| Compound | Symmetry | Case | Theory | Remark | Result | measured |
|---|---|---|---|---|---|---|
| cesium thallium lithium bromide (CsTlLi2Br4) | I-42m, no. 121 | - | DFT (PBEsol) | - | ΘD (elastic) 127.6 K | - |
| MnBGe | P2_1/m, no. 11 | - | HSE06 hybrid DFT | doubtful | computed bandgap 0.37 eV | - |
| ZrPt2S4Se2 | P3m1, no. 156 | - | r2SCAN+rVV10 | - | directional harmonic mean hole mass ⟨1/mh*⟩⁻¹ 1.113 m_0; median optical excitation energy 2.715 eV | - |
| β-Co | - | - | DFT (PBEsol) | - | bulk modulus B0 244 GPa | bulk modulus 182 GPa (300 K) |
| strontium rhodium cadmium nitride (Sr2RhCdN) | P4/mmm, no. 123 | [001] axis strained uniaxially by -1% | PBEsol+DMFT | - | largest local d moment surviving at long times in the paramagnet 0.052 Bohr magnetons; largest unscreened (instantaneous) d-shell local moment 1.147 Bohr magnetons; m*/m_band 1.031 | - |
| GdCoIn5 intermetallic | P4/mmm, no. 123 | - | DFT (PBEsol) | without LO-TO splitting | highest phonon wavenumber at q = 0 (without LO–TO splitting) 200 cm-1 | - |
| Cu2ZnSnSe4 | I-42m | - | r2SCAN meta-GGA | - | a-axis length 5.690 Å; unit cell dimension c 11.42 Å; mass per unit volume 5.631 g/cm3; average nearest-neighbor distance 2.439 Å; shortest bond length from Se to its first coordination sphere 2.409 Å; maximum distance from Se to its first-shell neighbors 2.586 Å | a = 5.688, c = 11.341 Å (stannite, 300 K), density 5.67 g/cm³ (stannite, 298 K) |
| layered LiCrO2 | - | [0001] axis strained uniaxially by +0.8% | HSE03 | not the ground state | maximum local spin moment 2.869 Bohr magnetons | unstrained LiCrO2 (R-3m): ordered moment 2.68 μB (for Cr, neutron diffraction) |
| IrNi4CuAl4 intermetallic | Cm, no. 8 | - | PET-OMat-S (machine-learned potential) | - | Voigt–Reuss–Hill shear modulus 55.48 GPa; Hill Young's modulus EH 150.1 GPa; ν_VRH 0.353; longitudinal sound speed in the polycrystalline material 5.496 km s⁻¹; aggregate shear-wave velocity VS 2.622 km s⁻¹; ΘD (elastic) 380.2 K | - |
| Al3B2As5 | Imm2, no. 44 | with the lattice vectors of Ga3B2As5 | DFT (PBEsol) | - | CBM effective mass 0.30 m_0 | - |
| BaSr2MgSb2O | I4mm, no. 107 | - | v2-sregTM | - | CBM effective mass 0.15 m_0 | - |
| Cu2ScAlSe4 | I-42m | - | SevenNet-0 (machine-learned potential) | - | single-crystal elastic constant C44 20.91 GPa; ν_VRH 0.384 | - |
| ZrTi2SeS5 | Cm, no. 8 | - | OFR2 | - | directional harmonic mean hole mass ⟨1/mh*⟩⁻¹ 0.273 m_0 | - |
| Cr13CoIr2 intermetallic | P4/mmm, no. 123 | - | r2SCAN meta-GGA | doubtful | aggregate shear-wave velocity VS 3.506 km s⁻¹; ΘD (elastic) 490.0 K | - |
| XeF2 | I4/mmm, no. 139 | P = 8 GPa | r2SCAN+D3(BJ) | without LO-TO splitting | highest phonon wavenumber at q = 0 (without LO–TO splitting) 513 cm-1 | - |
| ZrSi2 | P6422 | on the lattice of TaSi2 | MS0 | - | computed bandgap 0.00 eV | unstrained ZrSi2 (phase not stated): band gap 0 eV (metallic, no gap) |
| Ni2SiO4 | Fd-3m | -1% uniaxial strain along [111] | HSE06 hybrid DFT | - | a-axis length 8.037 Å; mass per unit volume 5.360 g/cm3; average nearest-neighbor distance 1.768 Å; shortest bond length from Si to its first coordination sphere 1.652 Å; maximum distance from Si to its first-shell neighbors 1.654 Å; strain averaged over the two transverse directions 0.294 % | unstrained Ni2SiO4 (spinel, Fd-3m): a = 8.044 Å (single crystal, single-crystal X-ray diffraction), density 5.35 g/cm³ (298 K, X-ray) |
| full-Heusler TiRu2Ga | - | - | PET-OMat-S (machine-learned potential) | - | bulk modulus B0 206 GPa | - |
| AgNSiO | Cmcm, no. 63 | - | r2SCAN+rVV10 | - | mean atomic volume 16.2 Å3/atom | - |
| C5FeO5 | C2/c, no. 15 | (100)-plane biaxial strain: +2.4%, cell clamped out of plane | rVV10 | doubtful | directional harmonic mean hole mass ⟨1/mh*⟩⁻¹ 6.486 m_0 | - |
| titanium platinum boride (Ti3PtB4) | Pmmm, no. 47 | - | PET-OMat-S (machine-learned potential) | without LO-TO splitting | highest phonon wavenumber at q = 0 (without LO–TO splitting) 843 cm-1 | - |
| chromium cadmium carbide (Cr2CdC) | R3m, no. 160 | - | DFT-LDA | - | net spin moment 0.18 μ_B/atom | - |
| ordered CuGa0.5Al0.5OSe | C2, no. 5 | - | r2SCAN meta-GGA | - | mean atomic volume 16.1 Å3/atom | - |
| SnMoSeTe3 | P-6m2 | - | r2SCAN+rVV10 | - | mass per unit volume 6.884 g/cm3; average nearest-neighbor distance 2.812 Å; a-axis length 3.658 Å; unit cell dimension c 28.16 Å; ⟨dNN⟩ (Sn site, 6-fold coordination) 2.876 Å | - |
| C4H8N10S8 | P-1 | - | r2SCAN+D4 | - | E_f 0.17 eV per atom | - |
| potassium manganese chloride (K3MnCl5) | I4/mcm, no. 140 | - | PBEsol+DMFT | - | largest local d moment surviving at long times in the paramagnet 4.834 Bohr magnetons; largest unscreened (instantaneous) d-shell local moment 4.851 Bohr magnetons | - |
| MgCd2Zn3Te6 | Cm | -0.75% biaxial strain in the (010) plane | GW (G0W0 from r2SCAN) | - | computed bandgap 2.09 eV | - |
| ordered Hg0.4Mg0.6S0.8Se0.2 | R3m, no. 160 | - | SevenNet-0 (machine-learned potential) | - | Voigt–Reuss–Hill shear modulus 14.30 GPa; Hill Young's modulus EH 39.05 GPa; single-crystal elastic constant C11 72.45 GPa; single-crystal elastic constant C12 38.84 GPa; single-crystal elastic constant C13 32.37 GPa; single-crystal elastic constant C33 83.68 GPa | - |
| CuGeF6 | P-3 | - | DFT (PBEsol) | doubtful: the average over energy may be far from the value at the Fermi level itself, and can even change the other way | N(E) within ~0.4 eV of EF 0.273 states/eV per atom | - |
| SnSSe | P6_3mc, no. 186 | (0001)-plane biaxial strain: +3% | DFT-LDA | - | lowest ω_opt(Γ) (< 0 if imaginary) 28.27 cm-1 | - |
| magnesium aluminum oxide (MgAl2O4) | R3m, no. 160 | [11-20] axis strained uniaxially by -2.4% | PET-OMat-S (machine-learned potential) | - | E(ε) − E(0) 4.856 meV atom⁻¹; uniaxial stress σ (positive in tension) -6.747 GPa | - |
| Ge3SiC4 | P-6m2 | +2% uniaxial strain along [11-20] | CAM-B3LYP | - | computed minimum direct band gap 4.726 eV | - |